DFT results

Ru₃CoNi₄ intermetallic (space group No. 10)
functional: DFT-PBE
density of states within about 0.2 eV of the Fermi level: 1.453 states/eV per atom
spin polarisation near the Fermi level: -24.91 %
largest spin moment on one atom: 1.731 μB

RhCo₃ intermetallic (space group No. 65), ε_biax = +1.6% in the (010) plane
functional: revPBE
density of states within about 0.2 eV of the Fermi level: 1.289 states/eV per atom
spin polarisation near the Fermi level: -61.05 %
largest spin moment on one atom: 1.846 μB

PtAgCuAl intermetallic (space group No. 47)
functional: DFT-PBEsol
density of states within about 0.2 eV of the Fermi level: 0.376 states/eV per atom
mean Fermi velocity: 7.019 10⁵ m/s
shear modulus (Hill average): 50.53 GPa
Young's modulus (Hill average): 138.0 GPa
Poisson's ratio (Hill average): 0.365
longitudinal speed of sound in a polycrystal: 4.545 km/s

Mo1 S2 Se2 V1 (space group No. 187)
functional: DFT-PBE
density of states within about 0.2 eV of the Fermi level: 0.191 states/eV per atom
spin polarisation near the Fermi level: -9.14 %
largest spin moment on one atom: 1.062 μB

Zr₃MoN₄ (zirconium molybdenum nitride) (space group No. 65), uniaxial [010] strain of +1.5%
functional: DFT-PBEsol
density of states within about 0.2 eV of the Fermi level: 0.309 states/eV per atom
energy relative to the unstrained cell: 4.336 meV/atom
uniaxial stress, positive in tension: 8.132 GPa

Mg₂Sn₂As₃ (magnesium tin arsenide) (space group No. 160), ε_biax = -1% in the (10-10) plane
functional: DFT-PBE
density of states within about 0.2 eV of the Fermi level: 0.314 states/eV per atom
energy relative to the unstrained cell: 1.095 meV/atom
mean in-plane stress, positive in tension: -0.770 GPa

Pt2Mo-type VNi₂, ε_biax = -1% in the (100) plane
functional: DFT-PBEsol
remark: doubtful: the average over energy may be far from the value at the Fermi level itself, and can even change the other way
density of states within about 0.2 eV of the Fermi level: 0.868 states/eV per atom

HfNi₂Si₂ (hafnium nickel silicide) (space group No. 139), uniaxial [001] strain of +2%
functional: DFT-PBEsol
density of states within about 0.2 eV of the Fermi level: 0.563 states/eV per atom
energy relative to the unstrained cell: 2.661 meV/atom
uniaxial stress, positive in tension: 3.446 GPa

CsScCl3 (space group P63/mmc)
functional: DFT-PBE
density of states within about 0.2 eV of the Fermi level: 0.457 states/eV per atom

MoC (molybdenum carbide) (space group No. 194), at p = 10 GPa
functional: DFT-PBE
density of states within about 0.2 eV of the Fermi level: 0.377 states/eV per atom

TaVCo₆ intermetallic (space group No. 187)
functional: DFT-PBEsol
density of states within about 0.2 eV of the Fermi level: 0.928 states/eV per atom

AgNiO₂ (silver nickel oxide) (space group No. 166), at p = 5 GPa
functional: DFT-PBE
density of states within about 0.2 eV of the Fermi level: 0.566 states/eV per atom
mean Fermi velocity: 2.687 10⁵ m/s
spin polarisation near the Fermi level: 53.11 %
largest spin moment on one atom: 0.511 μB
experiment: AgNiO2 (2H delafossite, charge-ordered tripled cell, P6322) at ambient pressure: ordered moment = 1.552 μB (for Ni, 4 K, neutron powder diffraction)